DFT results

Experiment gives SrGe(PO4)2 (C2/c) a volume of 12.17 Å³/atom (293 K, diffraction). When SrGe(PO4)2 (C2/m) is calculated with r²SCAN, the volume per atom is 12.2 Å³/atom. When barium cobalt uranium oxide (Ba2CoUO6) (Fm-3m) is calculated with r2SCAN+U, the absolute value of eQV_zz/h at the cobalt nucleus is 98.0 MHz, the highest zero-field quadrupole resonance frequency of the Co nuclei is 21.0 MHz, the zz component of the O electric-field-gradient tensor in its principal axis system is 2.29 ×10²¹ V/m², the η_Q(O) is 0.11, the absolute value of eQV_zz/h at the oxygen nucleus is 1.42 MHz and the highest zero-field quadrupole resonance frequency of the O nuclei is 0.425 MHz. We ran HSE06 on C16H17ClO (P-1) and found that its calculated band gap E_g is 4.07 eV. When Ni8GaSi2 (C2/m) is calculated with r²SCAN, the resistivity × MFP, worst axis is 10.2 ×10⁻¹⁶ Ω m². When Ca3PdCu8 intermetallic (R3m) is calculated with r²SCAN, the resistivity × MFP, worst axis is 21.1 ×10⁻¹⁶ Ω m². We ran r²SCAN on CaPtZn (Cmcm) and found that its reflectance at 450 nm is 50 %, its reflectance at 550 nm is 57 %, its reflectance at 633 nm is 65 % and its reflectance at 650 nm is 66 %. We ran r²SCAN on Mg7InSn2 (I4/mmm) and found that its mean Bader effective charge Q_B of Mg is 1.37 e, its mean Bader effective charge Q_B of In is -3.45 e and its mean Bader effective charge Q_B of Sn is -3.08 e. When silver gold oxide (Ag4AuO4) (I4/m) is calculated with r²SCAN, the shear elastic modulus is 15.3 GPa, the elastic modulus is 43.6 GPa, the ν is 0.42, the density is 9.36 g/cm3, the bulk modulus is 85.2 GPa and the A^U is 3.2.